Compound & Symmetry & Functional & Volume [Å³ per atom] & expt. \\
\hline
Ru3Ca2B5 & C2 & PBE & 13.9 & - \\
Li7SbSi2O10 & C2/m & r2SCAN & 8.2 & - \\
SnGaCsTe4 & I-4 & r2SCAN+rVV10 & 42.3 & - \\
SnGaBa & P3m1 & r2SCAN+rVV10 & 31.4 & - \\
Cs2Cr3S4 & Fmm2 & PBE & 27.6 & - \\
CrHgF5 & C2/c & r2SCAN+U & 14.1 & - \\
LuOHCl2 & C2/m & r2SCAN+D4 & 21.5 & - \\
Rh2FeCaB2 & Cmmm & PBE & 12.5 & - \\
MoP4 & C2/m & r2SCAN & 16.3 & - \\
L12 Ni3Ge & - & r2SCAN & 11.0 & - \\
MnCrO5 & C2/c & r2SCAN+U & 12.5 & - \\
LiCrF4 & P21/c & PBE & 11.1 & - \\
LiLuMgSe3 & R3m & r2SCAN+rVV10 & 24.7 & - \\
Ba(IO3)2 & C2/c & PBE & 21.0 & - \\
UNi2Si3 & I4/mmm & r2SCAN & 15.1 & - \\
lithium magnesium borate (LiMgBO3) & C2/c & r2SCAN & 9.4 & - \\
Ni3NbTa2B3 & Amm2 & PBE & 11.1 & - \\
sodium iodide (NaI) & P63mc & PBE & 45.8 & NaI (Fm-3m): volume = 33.90 Å³/atom (diffraction) \\
Zr3YGdN5 & Cm & r2SCAN & 13.0 & - \\
BaFe2Te3 & Pm & r2SCAN+rVV10 & 30.1 & - \\
Ba2MnBi2 & Ibam & r2SCAN & 38.6 & - \\
Al3Fe2Th & Cmmm & r2SCAN & 17.1 & - \\
Co2KF6 & F-43m & r2SCAN+U & 13.7 & - \\
orthorhombic perovskite sodium manganese trifluoride & - & r2SCAN+U & 12.6 & volume = 12.76 Å³/atom (diffraction) \\
BiCdO2Br & I4mm & optB86b-vdW & 19.1 & - \\
Cd2IrBa & Cmcm & r2SCAN & 25.9 & - \\
ThK2O3 & C2/c & PBE & 18.4 & - \\
Ca6MgPt3 & P63mc & PBE & 27.4 & - \\
Cd2SrSi2 & I4/mmm & r2SCAN & 22.5 & - \\
Mn3F10 & P-1 & r2SCAN+U & 13.3 & - \\
Pd3Rb2Se4 & Fmmm & PBE & 28.7 & - \\
barium zinc oxysulfide (BaZnOS) & Cmcm & r2SCAN & 19.5 & volume = 19.47 Å³/atom (240 K, diffraction) \\